First-principles data

r2SCAN predicts that a (0001)-oriented rhombohedral BHMg surface (R-3m) has a vacuum work function of 4.54 eV.
Our DFT code (PBE) gives Fe Σ3(111) GB + Ti + Zr a mean solute segregation energy of -0.977 eV per solute and a grain-boundary expansion eGB of 1.54 Å.
evGW0 gives Tl2BaF4 (I4/mmm) a theoretical electronic band gap of 5.49 eV.
HSE06 with charged-cell correction gives 500 °C-annealed WS2 with a MoS2 content of 10% and niobium doping of 10^20.55 cm⁻³ (growth conditions: 800 °C, anion share 0.85, 10^−2 bar hydrogen) (remark: hydrogen from H2 or its compound with the anion, whichever gives it the lower chemical potential) an acceptor depth of 0.176 eV.
DD-RSH-CAM predicts that 1T-germanium(II) iodide has a bandgap calculated with the DD-RSH-CAM functional of 2.67 eV. In experiments on it, the band gap is 2.59 eV (optical measurement).
Our DFT code (r2SCAN, Freysoldt) predicts that vacant four-coordinate lattice site next to La in HfO2 at a chemical potential offset Δμ(O) = −4.5 eV (remark: Fermi level 2 eV below the conduction edge) has a formation energy of the defect of 3.23 eV.
HSE06 predicts that chalcopyrite AgAlS2 (I-42d) has a theoretical electronic band gap of 3.17 eV. Measurements on it find a band gap of 3.13 eV (single crystal, room-temperature gap).
VASP (PBEsol) predicts that ZnTe:As ([As] = 10^18.3 cm⁻³, growth temperature 700 °C, anion share 0.25) has a base-10 logarithm of the hole concentration per cm³ of 18.17 and a supersaturation (μ − μ_sat) of -0.743 eV.
r2SCAN predicts that a (001)-oriented tetragonal Ge4KNi4Y surface (P4/mmm) (without spin polarization) has a surface energy of 0.49 J/m².
r2SCAN predicts that rhombohedral As2BaO11Ta2 (R-3m) has an electronic dielectric permittivity εel (r2SCAN meta-GGA) of 3.60.
DD-r2SCANH predicts that Li2CaO2 (Pnma) has a theoretical electronic band gap of 7.63 eV.
r2SCAN predicts that B in Si(001) (strain +4%, Δμ_Sb = −0.45 eV) has a clearing potential Δμ_clear of -1.15 eV, a distance from a phase boundary of 0.62 eV and an E_seg of -0.0337 eV.
r2SCAN predicts that Ba2CaBiO6 (Fm-3m) has a maximum local magnetic moment of 0.17 μB, a saturation magnetic polarisation Js of 0.07 T, a magnitude of the spin polarization at the Fermi level of 100 % and an energy advantage of parallel spin alignment over the best alternative arrangement of 9.2 meV per magnetic atom.
r2SCAN predicts that tetragonal CaCuSb (P4/nmm) has a V/N of 22.9 Å³/atom. In the lab, CaCuSb (P63/mmc) shows a volume of 23.29 Å³/atom (diffraction).
Our DFT code (PBE-D3) predicts that a system of composition CHI3 has a lattice energy E_latt of 93.9 kJ mol⁻¹ and a molar volume (VM) of 86.0 cm³/mol.
r2SCAN+rVV10 predicts that RbYSe2 (R-3m) has a formation energy of -2.04 eV atom⁻¹.